Simulation summary

Task: estimate the DFT-r2SCAN result for Ti2RuFeO6 (R3, rhombohedral).
Answer: calculated energy band gap 0.85 eV

Task: estimate the AM05+U result for TiSi2O6 (C222, orthorhombic) (ordered C222 structure with 33% unlike-atom pairs) (remark: doubtful: it includes the strain energy of another functional's geometry).
Answer: energy measured from that of the C222 ordering with an unlike-pair fraction of 67% 16.92 meV/atom

Task: estimate the SevenNet-l3i5 (machine-learned potential) result for LuYZrTa (Pmm2) (at 4 GPa).
Answer: cell volume per atom 23.7 A^3/atom

Q: What does DFT-r2SCAN give for SiGe (C2/c, monoclinic)?
A: The ΔHf is 0.19 eV atom⁻¹.

Q: What does DFT-PBE give for LaBiFe2O6 (R3, rhombohedral)?
A: The mass density is 7.334 g/cm3, the avg. NN distance rNN is 2.049 Å, the unit-cell edge length a is 5.619 Å, the c lattice constant is 13.80 Å and the mean La-site bond distance (CN = 6) is 2.505 Å.

Task: estimate the DFT-PBE result for rock-salt LuSe (Fm-3m, cubic).
Answer: mass density 9.447 g/cm3, avg. NN distance rNN 2.815 Å, unit-cell edge length a 5.631 Å and mean Se-site bond distance (CN = 6) 2.815 Å
Measurements on LuSe (Fm-3m) find a = 5.576 Å (diffraction).

Q: What does DFT-PBE give for AgIn (R-3m, rhombohedral)?
A: The mass density is 8.584 g/cm3, the avg. NN distance rNN is 3.012 Å, the unit-cell edge length a is 3.248 Å, the c lattice constant is 14.14 Å and the smallest separation between any silver atom and another atom is 3.012 Å.

Task: estimate the DFT-PBE result for AgNiAsCl (R3m, rhombohedral) ((0001) in-plane biaxial strain of +0.8%).
Answer: density of states within about 0.2 eV of the Fermi energy 0.641 states/eV per atom, ⟨vF⟩ 3.145 10⁵ m/s, ΔE vs. the undeformed cell 0.412 meV/atom and average of the two in-plane principal stresses (tension taken as positive) 0.486 GPa

Q: What does DFT-HSE06 give for CdSiCS (P3m1) (-0.5% uniaxial strain along [0001])?
A: The calculated energy band gap is 1.61 eV.

Task: estimate the SevenNet-0 (machine-learned potential) result for Pt2BeGa (Fm-3m).
Answer: lowest zone-centre optic mode frequency (negative when imaginary) -155.9 cm^-1

Q: What does DFT-PBE give for CaSrZr2O6 (Amm2)?
A: The cell volume per atom is 14.6 A^3/atom.

Q: What does LAK give for Ti4VCN4 (Immm, orthorhombic) ((001) in-plane biaxial strain of -1%)?
A: The density of states within about 0.2 eV of the Fermi energy is 0.436 states/eV per atom.

Task: estimate the DFT-PBEsol result for Ba2ScSbO6 (P4/mmm, tetragonal) (remark: doubtful).
Answer: directional harmonic mean hole mass ⟨1/mh*⟩⁻¹ 1.621 m_0

Task: estimate the DFT-PBEsol result for ScCu2GaO4 (P312).
Answer: effective mass of electrons 0.60 m_0

Task: estimate the PW91 result for MgAl2S4 (Fd-3m).
Answer: calculated lowest direct bandgap 2.569 eV
Measurements on MgAl2S4 (Pnma) find a band gap of 4.33 eV (single crystal, 13 K, optical absorption).

Task: estimate the PET-OMat-S (machine-learned potential) result for MgCdGe2O4 (P4mm).
Answer: cell volume per atom 15.6 A^3/atom